Calculated properties

NaBaLaH6 [P3]; DFT-HSE06; calculated smallest valence-to-conduction band separation at the same k-point: 4.14 eV; calculated fundamental gap including spin–orbit effects: 3.52 eV; calculated smallest direct gap including spin–orbit coupling (SOC): 4.03 eV
triclinic RbCaFe₂I₈ [P1]; r2SCAN+U+rVV10; calculated smallest valence-to-conduction band separation at the same k-point: 0.91 eV; calculated fundamental gap including spin–orbit effects: 0.73 eV
Sn₂Nb₂O₇ pyrochlore; DFT-HSE06; calculated smallest valence-to-conduction band separation at the same k-point: 1.80 eV; calculated fundamental gap including spin–orbit effects: 1.56 eV; calculated smallest direct gap including spin–orbit coupling (SOC): 1.74 eV [lab value: band gap 2.3 eV (powder, diffuse reflectance absorption edge)]
trigonal AcZnI [P3̄m1]; DFT-HSE06; calculated smallest valence-to-conduction band separation at the same k-point: 0.36 eV
trigonal ZnBeSe₂ [P3m1]; DFT-HSE06; calculated smallest valence-to-conduction band separation at the same k-point: 3.37 eV; calculated fundamental gap including spin–orbit effects: 3.22 eV; calculated smallest direct gap including spin–orbit coupling (SOC): 3.22 eV
tetragonal Li₄TcH₅ [I4/m]; DFT-HSE06; calculated smallest valence-to-conduction band separation at the same k-point: 2.30 eV; calculated fundamental gap including spin–orbit effects: 2.05 eV
cubic Li₃TlZn₄F₁₂ [Im3̄]; DFT-HSE06; calculated smallest valence-to-conduction band separation at the same k-point: 6.09 eV; calculated fundamental gap including spin–orbit effects: 5.74 eV; calculated smallest direct gap including spin–orbit coupling (SOC): 5.99 eV
rhombohedral Cs₄CdBi₂ [R3̄m]; DFT-HSE06; calculated smallest valence-to-conduction band separation at the same k-point: 1.19 eV; calculated fundamental gap including spin–orbit effects: 0.73 eV; calculated smallest direct gap including spin–orbit coupling (SOC): 0.73 eV
trigonal Yb₃P₂S₈ [P3̄m1]; DFT-HSE06; calculated smallest valence-to-conduction band separation at the same k-point: 1.04 eV; calculated fundamental gap including spin–orbit effects: 0.50 eV; calculated smallest direct gap including spin–orbit coupling (SOC): 0.54 eV
orthorhombic CsK₂GaSb₂ [Ibam]; r2SCAN+rVV10; calculated smallest valence-to-conduction band separation at the same k-point: 0.90 eV; calculated fundamental gap including spin–orbit effects: 0.73 eV
tetragonal CaPaMo₂O₈ [I4̄]; DFT-HSE06; calculated smallest valence-to-conduction band separation at the same k-point: 1.54 eV
tetragonal BaSr₂Ti₂O₇ [I4/mmm]; GW (G₀W₀@r2SCAN); calculated smallest valence-to-conduction band separation at the same k-point: 3.90 eV; QP renormalization factor Z_VBM: 0.73; quasiparticle weight at the conduction band minimum: 0.75; calculated fundamental gap including spin–orbit effects: 3.66 eV; calculated smallest direct gap including spin–orbit coupling (SOC): 3.87 eV
orthorhombic InTa₂F₁₁ [Ibam]; DFT-r2SCAN; calculated smallest valence-to-conduction band separation at the same k-point: 3.30 eV; calculated fundamental gap including spin–orbit effects: 3.16 eV
Rb2LiLaBr6 [P21/c]; r2SCAN+rVV10; calculated smallest valence-to-conduction band separation at the same k-point: 4.54 eV
triclinic C₁₅H₁₀BrFO [P1̄]; DFT-HSE06; calculated smallest valence-to-conduction band separation at the same k-point: 2.94 eV; calculated fundamental gap including spin–orbit effects: 2.94 eV
Mg2HgCdS4 [I-42m]; DFT-HSE06; calculated smallest valence-to-conduction band separation at the same k-point: 2.58 eV; calculated fundamental gap including spin–orbit effects: 2.56 eV; calculated smallest direct gap including spin–orbit coupling (SOC): 2.56 eV
monoclinic K₃InSe₃ [C2/m]; r2SCAN+rVV10; calculated smallest valence-to-conduction band separation at the same k-point: 2.48 eV
tetragonal NaCmTiO₄ [P4/nmm]; DFT-HSE06; calculated smallest valence-to-conduction band separation at the same k-point: 3.55 eV; calculated fundamental gap including spin–orbit effects: 3.23 eV
monoclinic C₁₄H₁₇BrN₂ [P2₁]; DFT-HSE06; calculated smallest valence-to-conduction band separation at the same k-point: 4.75 eV; calculated fundamental gap including spin–orbit effects: 4.69 eV
monoclinic potassium hexachlorotungstate(IV) [C2/m]; DFT-HSE06; calculated smallest valence-to-conduction band separation at the same k-point: 1.51 eV
triclinic KAg₂RhCl₈ [P1̄]; DFT-HSE06; calculated smallest valence-to-conduction band separation at the same k-point: 0.98 eV
trigonal RbLiCeCl₆ [P3̄1c]; DFT-HSE06; calculated smallest valence-to-conduction band separation at the same k-point: 3.31 eV; calculated fundamental gap including spin–orbit effects: 3.23 eV
Sr2PbO4-type cadmium stannate; DFT-HSE06; calculated smallest valence-to-conduction band separation at the same k-point: 2.09 eV; calculated fundamental gap including spin–orbit effects: 2.05 eV; calculated smallest direct gap including spin–orbit coupling (SOC): 2.09 eV
tetragonal NaNdCu₂F₈ [I422]; DFT-HSE06 (remark: 4f levels left out); calculated smallest valence-to-conduction band separation at the same k-point: 5.65 eV
monoclinic K₂Zn₃SnP₄ [Cm]; DFT-HSE06; calculated smallest valence-to-conduction band separation at the same k-point: 0.88 eV; calculated fundamental gap including spin–orbit effects: 0.88 eV; calculated smallest direct gap including spin–orbit coupling (SOC): 0.88 eV
triclinic stannous sulfate [P1̄]; GW (G₀W₀@r2SCAN); calculated smallest valence-to-conduction band separation at the same k-point: 5.67 eV; QP renormalization factor Z_VBM: 0.81; quasiparticle weight at the conduction band minimum: 0.83; calculated fundamental gap including spin–orbit effects: 5.59 eV; calculated smallest direct gap including spin–orbit coupling (SOC): 5.64 eV
GdO(IO3) [Pca21]; DFT-HSE06; calculated smallest valence-to-conduction band separation at the same k-point: 4.12 eV; calculated fundamental gap including spin–orbit effects: 3.86 eV
monoclinic Rb₂Li₃Br₅ [C2/m]; DFT-HSE06; calculated smallest valence-to-conduction band separation at the same k-point: 5.71 eV; calculated fundamental gap including spin–orbit effects: 5.59 eV; calculated smallest direct gap including spin–orbit coupling (SOC): 5.59 eV
trigonal Cs₃AgMg₂Br₈ [P3̄m1]; DFT-HSE06; calculated smallest valence-to-conduction band separation at the same k-point: 4.49 eV; calculated fundamental gap including spin–orbit effects: 4.34 eV
triclinic C₁₅H₁₉NO₂ [P1̄]; DFT-HSE06; calculated smallest valence-to-conduction band separation at the same k-point: 5.74 eV; calculated fundamental gap including spin–orbit effects: 5.74 eV
monoclinic TlPuO(AsO₄) [C2/c]; DFT-HSE06; calculated smallest valence-to-conduction band separation at the same k-point: 2.78 eV
monoclinic Ba₂EuUO₆ [P2₁/c]; DFT-HSE06; calculated smallest valence-to-conduction band separation at the same k-point: 1.56 eV